DFT results

PET-OMat-S (machine-learned potential) gives Ta2W3CN4 (P3m1, No. 156) (remark: without LO-TO splitting) a top optical phonon of 699 cm⁻¹.

PBE+D3(BJ) gives rhombohedral Bi2Se3 (remark: without LO-TO splitting) a top optical phonon of 179 cm⁻¹. Experimentally, it has a highest zone-centre phonon of 174.5 cm⁻¹ (single crystal, Raman scattering).

SevenNet-l3i5 (machine-learned potential) predicts that chalcopyrite CuInSe2 (I-42d) (remark: without LO-TO splitting) has a top optical phonon of 203 cm⁻¹. In experiments on it, the highest zone-centre phonon is 212 cm⁻¹ (unpolarised far-infrared reflectivity).

DFT (PBEsol) predicts that Li2InSn (Fm-3m, No. 225) (at 6 GPa) (remark: without LO-TO splitting) has a top optical phonon of 344 cm⁻¹.

DFT (PBE) predicts that Mg3Y2As4 (P-43m) (+1.5% biaxial strain in the (001) plane) (remark: without LO-TO splitting) has a top optical phonon of 308 cm⁻¹.

DFT (PBE) predicts that WO3 (P4/nmm) (+3% uniaxial strain along [110]) (remark: without LO-TO splitting) has a top optical phonon of 970 cm⁻¹.

DFT (PBE) gives double perovskite Sr2AlSbO6 (+2.25% uniaxial strain along [110], other dimensions held) (remark: without LO-TO splitting) a top optical phonon of 754 cm⁻¹.

PET-OMat-S (machine-learned potential) gives FeCo2Pd (P4mm, No. 99) (remark: without LO-TO splitting) a top optical phonon of 245 cm⁻¹.

EAM (force field) predicts that TaMo5 (P2/m, No. 10) (remark: without LO-TO splitting) has a top optical phonon of 274 cm⁻¹.

MACE-MPA-0 (machine-learned potential) gives Mg3HgSeSTe2 (P3m1) (remark: without LO-TO splitting) a top optical phonon of 345 cm⁻¹.

PET-OMat-S (machine-learned potential) gives Li2PdO2 (Immm, No. 71) (+2% biaxial strain in the (100) plane) (remark: without LO-TO splitting) a top optical phonon of 540 cm⁻¹.

MACE-MPA-0 (machine-learned potential) gives CsCl-type MgLa (remark: without LO-TO splitting) a top optical phonon of 199 cm⁻¹.

PBE+D3(BJ) predicts that ZrSSe (P-3m1, No. 164) (on the lattice of SnSSe) (remark: without LO-TO splitting) has a top optical phonon of 312 cm⁻¹.

DFT (PBE) gives Ba3SnTi2O9 (P4/mmm, No. 123) (remark: without LO-TO splitting) a top optical phonon of 665 cm⁻¹.

revPBE predicts that In2AlAs2Sb (Imm2, No. 44) (remark: without LO-TO splitting) has a top optical phonon of 318 cm⁻¹.

PET-OMAD-S+D3(BJ) (machine-learned potential) gives Cd4Zn3S7 (Imm2, No. 44) (remark: without LO-TO splitting) a top optical phonon of 334 cm⁻¹.

DFT (PBE) gives willemite-II Si3N4 (+2% biaxial strain in the (001) plane) (remark: without LO-TO splitting) a top optical phonon of 885 cm⁻¹. In experiments on unstrained Si3N4 (P63/m), the highest zone-centre phonon is 1047 cm⁻¹ (Raman).

DFT (PBE) gives Ga4P2AsSb (R3m) (remark: without LO-TO splitting) a top optical phonon of 344 cm⁻¹.

DFT (PBEsol) gives orthorhombic CaCl2 (Pnnm, No. 58) (remark: without LO-TO splitting) a top optical phonon of 246 cm⁻¹.

r2SCAN meta-GGA gives a sheet of WMoTe4 (+1.6% biaxial strain in its plane) (remark: without LO-TO splitting) a top optical phonon of 280 cm⁻¹.

SevenNet-0 (machine-learned potential) predicts that Hf6TaC7 (R-3m, No. 166) (remark: without LO-TO splitting) has a top optical phonon of 667 cm⁻¹.

PET-OMat-S (machine-learned potential) gives an atomically thin sheet of Sb2Te3 (+2% biaxial strain in its plane) (remark: without LO-TO splitting) a top optical phonon of 159 cm⁻¹.

DFT (PBE) gives RbO3I (R3m, No. 160) (remark: without LO-TO splitting) a top optical phonon of 717 cm⁻¹.

DFT (PBEsol) gives ordered AlAs0.5Sb0.5 (P3m1, No. 156) (-3% biaxial strain in the (0001) plane) (remark: without LO-TO splitting) a top optical phonon of 382 cm⁻¹.

MACE-MPA-0 (machine-learned potential) gives TlGaPAs (Pmm2, No. 25) (-1.5% biaxial strain in the (001) plane) (remark: without LO-TO splitting) a top optical phonon of 293 cm⁻¹.

PET-OMAD-S (machine-learned potential) gives ordered Na0.5Li0.5ScS2 (P4/mmm, No. 123) (remark: without LO-TO splitting) a top optical phonon of 387 cm⁻¹.

PET-OMat-S (machine-learned potential) gives Cu2S (P4_32_12, No. 96) (+1% uniaxial strain along [110]) (remark: without LO-TO splitting) a top optical phonon of 310 cm⁻¹.

DFT-LDA gives cuprite-type Ag2O (remark: without LO-TO splitting) a top optical phonon of 600 cm⁻¹. As measured, it has a highest zone-centre phonon of 540 cm⁻¹ (powder, 300 K, far-infrared absorption).

MACE-MPA-0 (machine-learned potential) gives ordered CuSn0.5Ge0.5O3 (R3, No. 146) (remark: without LO-TO splitting) a top optical phonon of 588 cm⁻¹.

r2SCAN meta-GGA predicts that anti-CdCl2-type Cs2O (R-3m, No. 166) (-2.25% biaxial strain in the (0001) plane) (remark: without LO-TO splitting) has a top optical phonon of 299 cm⁻¹.

DFT (PBE) gives ordered Ta0.5Nb0.5C (Imm2, No. 44) (remark: without LO-TO splitting) a top optical phonon of 539 cm⁻¹.

MACE-MPA-0 (machine-learned potential) predicts that AuBiP2O7 (C2, No. 5) (remark: without LO-TO splitting) has a top optical phonon of 1019 cm⁻¹.